Calculated properties

formula & symmetry & measured & theory & result \\
\hline
YNiSi$_3$ & Cmmm & electron–phonon coupling constant 0.43 (orthorhombic Cmmm, single crystal, by McMillan's formula, specific heat and Tc) & r2SCAN & Drude plasma frequency 4.2 eV; v$_F$,rms 0.69 ×10⁶ m/s; spin-summed Fermi-level DOS 0.23 per eV per atom; electron-phonon interaction constant λ$_{el}$-ph 0.49; transport electron-phonon coupling constant 0.51; phonon energy ħω where cumulative λ$_{tr}$(ω) reaches λ$_{tr}$/2 18 meV \\
rhodochrosite (manganese carbonate) & - & - & r²SCAN+U & rms vibrational amplitude of manganese along a single axis at T = 0 K 0.045 Å; rms vibrational amplitude of carbon along a single axis at T = 0 K 0.050 Å; rms vibrational amplitude of oxygen along a single axis at T = 0 K 0.059 Å \\